Calculated properties

| Formula | Symmetry | System | Theory | Remark | Result | experimental value |
|---|---|---|---|---|---|---|
| FePtPd₃Ni₃ | P4̄m2, No. 115 | - | LDA (VWN) | - | net magnetization 0.79 μ_B/atom | - |
| gamma-TeO₂ | - | +0.8% uniaxial strain along [100] | HSE06@PBE | - | calculated VBM–CBM gap 4.06 eV | unstrained TeO2 (amorphous): optical gap 3.79 eV (UV optical absorption) |
| ordered Si₀.₅Ge₀.₂₅Sn₀.₂₅ | P3m1, No. 156 | +2.4% biaxial strain in the (11-20) plane, other dimensions held | rSCAN | - | electronic DOS in a window of about ±0.2 eV centered on the Fermi energy 0.180 states/eV per atom | - |
| LuGaO₃ | P6₃/mmc, No. 194 | -0.5% biaxial strain in the (0001) plane | GGA-PBE | - | volume 12.4 A^3/atom | - |
| hcp Ta | - | - | GGA-PBE | - | ρ_calc 16.03 g/cm^3; mean nearest-neighbor separation 2.906 Å; lattice constant a 2.906 Å; lattice constant c 5.127 Å; smallest separation between any tantalum atom and another atom 2.906 Å | Ta (cubic, Im-3m): density 16.6 g/cm³ |
| PbSi₃C₂Ge₂ | P3m1, No. 156 | on the lattice of SnSi3C2Ge2 | GGA-PBE | - | mean nearest-neighbor separation 2.184 Å; average Pb-site bond length (10 nearest neighbors) 3.176 Å | - |
| PbSi₇C₄Ge₄ | P3m1, No. 156 | - | revTPSS | doubtful: it includes the strain energy of another functional's geometry | E_form 0.41 eV per atom | - |
| 2H delafossite AgInO₂ | - | - | GW (G0W0 from PBE) | - | calculated direct band gap 1.958 eV | AgInO2 (3-layer polytype, R-3m): smallest direct gap 3.0 eV (powder, diffuse reflectance) |